DFT results

formula & symmetry & system & method & remark & result & measured \\
\hline
AcAs & Fm-3m & - & HSEsol & - & calculated band gap 0.32 eV & - \\
monoclinic Rb2TaTe6Ti & P2/c & - & GGA-PBEsol & - & density 5.98 g/cm³; states at Fermi level 0.49 per eV per atom & - \\
triclinic Cs3GeNiO5 & P-1 & - & r2SCAN+U & - & density 4.50 g/cm³; energy above competing phases 40 meV/atom & - \\
triclinic La2Mn3O6 & P-1 & - & r2SCAN+U & - & density 5.08 g/cm³; energy above competing phases 171 meV/atom & - \\
monoclinic F6Fe2Sr & C2/c & - & r2SCAN+U & - & volume 14.8 Å³/atom & - \\
tetragonal Al4Se8TcZn & P-4 & - & r2SCAN+rVV10 & - & energy of formation -0.76 eV/atom & - \\
defect pyrochlore KO3Ta & - & - & HSE06 hybrid DFT & - & energy of formation -2.72 eV/atom & KO3Ta (perovskite, Pm-3m): formation enthalpy = -1408 kJ/mol (powder, calorimetry) \\
cubic I6PdRb2 & Fm-3m & - & r2SCAN meta-GGA & - & density 4.75 g/cm³; energy above competing phases 0 meV/atom; cohesive energy 2.35 eV/atom & - \\
rhombohedral HgK4P2 & R-3m & - & r2SCAN+rVV10 & - & net moment 0.00 μB/atom & - \\
tetragonal B4Tb & P4/mbm & - & GGA-PBE & 4f moments left out & net moment 0.00 μB/atom & - \\
cubic H3MgNa & - & - & r2SCAN meta-GGA & - & volume 11.2 Å³/atom & H3MgNa (Pnma): volume = 11.38 Å³/atom (diffraction) \\
orthorhombic AsFeHf & Pnma & - & r2SCAN meta-GGA & - & shear modulus 77 GPa; Young's modulus 196 GPa & - \\
YIrPtSi & Cmcm & - & r2SCAN meta-GGA & - & energy of formation -1.30 eV/atom & - \\
beta-MgPd3 & - & - & the RPA on formation and cohesion (on PBEsol's orbitals) & - & cohesive energy by the RPA 3.49 eV per atom; formation energy by the RPA -0.49 eV per atom & - \\
Lu6Co6Ni16Al & Fm-3m & - & GGA-PBEsol & - & net moment 0.36 μB/atom & - \\
rhombohedral C2LiNbSc2 & R-3m & - & r2SCAN meta-GGA & - & energy of formation -0.56 eV/atom & - \\
CuNi2Sb2O6(OH)4 & P21/c & - & HSE06 hybrid DFT & - & calculated band gap 3.45 eV & - \\
La3CrSbN3 & P63/m & - & r2SCAN+rVV10 & - & volume 20.5 Å³/atom & - \\
rhombohedral KO6TaW & R3 & spin-paired calculation & r2SCAN meta-GGA & - & density 5.49 g/cm³; cohesive energy 6.37 eV/atom & - \\
orthorhombic MnS2 & Pnnm & - & r2SCAN+rVV10 & - & net moment 0.00 μB/atom & - \\
hexagonal GaMn3 & - & - & r2SCAN meta-GGA & - & net moment 0.96 μB/atom & saturation moment per atom = 0.015 μB (Ni3Sn type (D0_19), 0 K, from saturation magnetization) \\
stannite-type Cu2GeSe4Zn & - & - & r2SCAN meta-GGA & - & density 5.54 g/cm³; energy above competing phases 8 meV/atom; cohesive energy 3.34 eV/atom & density = 5.54 g/cm³ (tetragonal stannite, calculated from X-ray cell) \\
orthorhombic B4CrNi2 & Immm & - & r2SCAN meta-GGA & - & largest atomic moment 1.76 μB; magnetisation 0.00 T; size of the spin polarisation at Fermi level 0.0 %; lead of parallel spins over the best other order -34 meV per magnetic atom & - \\
orthorhombic F2Mn4O3 & Pmma & - & r2SCAN+U & - & density 4.37 g/cm³ & - \\
monoclinic BBe2F2LiO3 & Cc & - & r2SCAN meta-GGA & - & volume 9.2 Å³/atom & - \\
Ba2CoMnO6 & P63mc & - & r2SCAN+U & - & energy of formation -2.19 eV/atom & - \\
double perovskite Ba2MgO6U & - & - & r2SCAN+U & - & density 7.11 g/cm³; energy above competing phases -15 meV/atom & - \\
TiVSb & P63/mmc & - & r2SCAN meta-GGA & - & largest atomic moment 2.17 μB; magnetisation 0.33 T; size of the spin polarisation at Fermi level 14 % & - \\
N2O6I2 & C2 & - & r2SCAN+D4 & - & volume 20.8 Å³/atom & - \\
cubic LiLuPb & F-43m & - & r2SCAN meta-GGA & - & volume 23.1 Å³/atom & - \\
rhombohedral O3TiV & R3c & - & PBE+U & - & lead of the best altermagnetic order over the best other 11.3 meV per magnetic atom; largest altermagnetic splitting 0.14 eV & - \\
tetragonal As2BaMg2 & I4/mmm & element: Ba & PBEsol, harmonic & - & root-mean-square displacement of Ba along one axis at 298 K by PBEsol 0.135 Å & - \\